| crystal | space group | system | theory | formation energy [eV per atom] | expt. |
|---|---|---|---|---|---|
| xenotime ErPO4 | - | - | r2SCAN | -3.33 | formation enthalpy = -3.429 eV/atom (powder, 298 K, oxide-melt drop solution calorimetry) |
| RuCd8Sn7Sb8As8 | No. 1 | - | r2SCAN+rVV10 | -0.06 | - |
| SrPdIn | No. 62 | - | PBEsol | -0.66 | - |
| YHf3Ir2 | No. 26 | - | r2SCAN | -0.81 | - |
| ilmenite-type ZnTiO3 | R-3 | - | rev-vdW-DF2 | -2.55 | formation enthalpy = -309.1 kcal/mol (298 K) |
| AgZr23N12 | No. 25 | nonmagnetic calculation | r2SCAN | -1.28 | - |
| La2Rh2Zn | No. 15 | - | r2SCAN | -0.72 | - |
| WPd72Si23 | No. 1 | - | PBEsol | -0.61 | - |
| Cu2CdGeTeSe3 | Cm | - | HSE06 | -0.42 | - |
| AlTaCl8 | No. 63 | - | r2SCAN+rVV10 | -1.71 | - |
| AgZnGaS3 | No. 122 | - | r2SCAN | -0.73 | - |
| SrPdGa3 | Cmcm | - | LDA | -0.66 | - |
| BaSr7Ti8O24 | No. 221 | - | r2SCAN | -3.44 | - |
| Ni3RuGe4 | Pm | - | r2SCAN | -0.27 | - |
| CsCuZrSe3 | Cmcm | - | r2SCAN | -1.34 | - |
| Sc2AgGe2 | No. 127 | - | r2SCAN | -0.68 | - |